Simulation summary

At the BEEF-vdW level, Na2In2SiS6 [Cc] shows a volume of 26.1 Å³ per atom. As measured, it has a volume of 24.43 Å³/atom (293 K, diffraction).
At the PBE0 level, KEuSiS4 [P21] shows a lattice constant a of 6.528 Å, a lattice constant b of 6.682 Å, a lattice constant c of 8.672 Å and a cell angle β of 106.88 degrees.
At the r²SCAN0 level, K2ReH9 (potassium nonahydridorhenate) [P-62m] shows a formation energy of -0.35 eV per atom.
According to PBE, ErFeO3 [Pnma] (remark: 4f levels left out) has a calculated band gap of 0.56 eV. As measured, ErFeO3 (Pnma) has a band gap of 2.1 eV (nanostructure).
At the vdW-DF-cx level, KCN (potassium cyanide) [Pmmn] shows an isotropic shear modulus of 5.64 GPa, an isotropic Young's modulus of 15.1 GPa and an isotropic Poisson's ratio of 0.337.
At the HSE06+D3 level, spinel zinc cobaltite shows a volume of 9.2 Å³ per atom.
According to r²SCAN+D3, cubic spinel cadmium chromite (remark: with HSE06's ε∞) has a highest phonon at Γ with LO-TO splitting of 697 cm⁻¹.
At the r²SCAN with spin-orbit coupling, by independent particles and with the shift to HSE06's gap, where absorption reaches 1 per μm level, InP (indium phosphide) (using the r2SCAN-rVV10 relaxed structure) shows a calculated optical gap of 1.47 eV. Experimentally, it has a band gap of 1.35 eV (cubic (-43m)).
According to r²SCAN+rVV10, corrected for spin-orbit coupling, intermetallic PrPt [Pnma] has a formation energy of -1.16 eV per atom. Experiment gives PrPt (Cmcm) a formation enthalpy of -206.9 kJ/mol (298 K, high temperature calorimetry).
At the MS2 level, AgAsSe2 [R-3m] shows a volume of 20.8 Å³ per atom. Experimentally, AgAsSe2 (R-3m) has a volume of 22.54 Å³/atom (diffraction).
According to PBE, Rb3Ti3O(PO4)3(P2O7) [Pca21] has a formation energy of -2.53 eV per atom.
According to revPBE, spinel zinc ferrite [Fd-3m] has a bulk modulus of 146 GPa. In experiments on it, the bulk modulus is 182.4 GPa (franklinite, single crystal, adiabatic, synthetic crystal, ultrasonic).
According to BLYP, ilmenite nickel(II) titanate (remark: the highest polar mode's) has a TO phonon at Γ of 624 cm⁻¹.
According to optB88-vdW, CsInTe2 (cesium indium telluride) [C2/c] has a lattice constant a of 12.461 Å, a lattice constant b of 12.461 Å, a lattice constant c of 18.278 Å and a cell angle β of 99.74 degrees.
At the HSE06+D3 level, demicheleite-(Br) (BiSBr) [Pnma] shows a volume of 25.8 Å³ per atom. When it is measured, the volume is 26.00 Å³/atom (diffraction).
According to BEEF-vdW, Ba5(BO3)3F [Pnma] has a formation energy of -2.97 eV per atom.
According to PBEsol, cubic Laves phase NbCo2 has a spin moment of Nb of 0.00 μB and a spin moment of Co of 0.00 μB.
According to r²SCAN+rVV10, alpha-KHF2 [I4/mcm] has a formation energy of -2.46 eV per atom. In the lab, it shows a formation enthalpy of -927.7 kJ/mol (298.15 K).
At the PBE0 level, alpha-Bi2O2(SeO3) shows an electronic permittivity of 4.24.
According to revPBE+D3, forsterite (Mg2SiO4) [Pnma] has an elastic constant C33 of 316 GPa, an elastic constant C44 of 79.8 GPa and an elastic constant C66 of 68.1 GPa.
At the PBE+D3 level, Bi2I4O13 [P212121] shows a calculated band gap of 2.94 eV.
At the PBEsol-1/2 level, spinel ZnCr2Se4 (r2SCAN-optimized structure) shows a calculated band gap of 0.83 eV. As measured, it has an optical gap of 1.28 eV (spinel, optical measurement).
According to HSE06+D3, AlI3 [P21/c] has a lattice constant a of 9.423 Å, a lattice constant b of 5.902 Å, a lattice constant c of 11.709 Å and a cell angle β of 107.95 degrees.
At the rev-vdW-DF2 level, Ba2In2Se5 (barium indium selenide) [Pbca] shows a formation energy of -1.29 eV per atom.